Simulation summary

According to DFT (LDA), HfTi2SiO8 (Pm) (-1.5% uniaxial strain along [010]) has a volume per atom of 10 Å³/atom.
According to DFT-PBEsol, orthorhombic TaNb3N4 (Pmm2) (+1.5% biaxial strain in the (001) plane) has a volume per atom of 11 Å³/atom.
At the DFT-PBE level, cubic LiGa2 (Fm-3m) shows a volume per atom of 18 Å³/atom.
According to DFT-PBEsol, Sc5FeN6 (P-3m1) has a volume per atom of 10 Å³/atom.
At the PET-OMat-S+D3(BJ) (machine-learned potential) level, fluorite CdF2 (Fm-3m) (+2.4% biaxial strain in the (111) plane) shows a volume per atom of 14 Å³/atom. In experiments on unstrained CdF2 (Fm-3m), the volume is 13.03 Å³/atom (diffraction).
According to DFT-r2SCAN, HfTiO4 (P-421m) has a volume per atom of 11 Å³/atom.
According to DFT-r2SCAN, hexagonal Zr3Al3C5 (P63/mmc) (-3% biaxial strain in the (10-10) plane) has a volume per atom of 12 Å³/atom.
At the CHGNet 0.3.0 (machine-learned potential) level, rhombohedral CuSbTe2 (R3m) (at 4 GPa) shows a volume per atom of 26 Å³/atom.
According to PET-OMAD-S (machine-learned potential), rhombohedral Pb2SSe (R-3m) (at 0.5 GPa) has a volume per atom of 27 Å³/atom.
At the PET-MAD-S 1.6+D3(BJ) (machine-learned potential) level, NaBr2F (P4/mmm) shows a volume per atom of 23 Å³/atom.
At the MACE-MPA-0 (machine-learned potential) level, rhombohedral Mo2CrN3 (R-3) shows a volume per atom of 9 Å³/atom.
According to DFT-PBEsol, YLu2F9 (P-3m1) (+2% uniaxial strain along [11-20]) has a volume per atom of 14 Å³/atom.
According to MACE-MPA-0 (machine-learned potential), rutile-type VF2 (-0.5% biaxial strain in the (001) plane) has a volume per atom of 13 Å³/atom. When unstrained VF2 (P42/mnm) is measured, the volume is 12.44 Å³/atom (diffraction).
According to DFT-r2SCAN, rhombohedral Li2TaNbO6 (R3) (at 8 GPa) has a volume per atom of 10 Å³/atom.
According to DFT-PBE, monoclinic Ta2NbPO10 (Pm) has a volume per atom of 13 Å³/atom.
At the DFT-PBE level, tetragonal RuNbN2 (P4/mmm) shows a volume per atom of 10 Å³/atom.
At the MACE-MPA-0 (machine-learned potential) level, orthorhombic TaNi3Cu3Ga (Pmmm) (at 4 GPa) shows a volume per atom of 12 Å³/atom.
At the r2SCAN+rVV10 level, hexagonal GaN (P63/mmc) (at 1.5 GPa) shows a volume per atom of 15 Å³/atom. In the lab, GaN (P63mc) at ambient pressure shows a volume of 11.52 Å³/atom (diffraction).
At the rev-vdW-DF2 level, tetragonal SnCdS2 (P4mm) (at 1 GPa) shows a volume per atom of 23 Å³/atom.
At the DFT-r2SCAN level, HfZr2TiO8 (Cmm2) (-3% biaxial strain in the (001) plane) shows a volume per atom of 12 Å³/atom.
At the DFT-r2SCAN level, orthorhombic CSi7 (Amm2) (+1.2% biaxial strain in the (100) plane) shows a volume per atom of 18 Å³/atom.
According to PET-OMAD-S (machine-learned potential), monoclinic Pt5Pd3Si8 (Pm) has a volume per atom of 15 Å³/atom.
According to rev-vdW-DF2, Ga3AlB2N6 (Amm2) (at 1 GPa) has a volume per atom of 12 Å³/atom.
According to DFT-r2SCAN, hexagonal PdBi (P63/mmc) has a volume per atom of 23 Å³/atom. Experimentally, it has a volume of 22.04 Å³/atom (diffraction).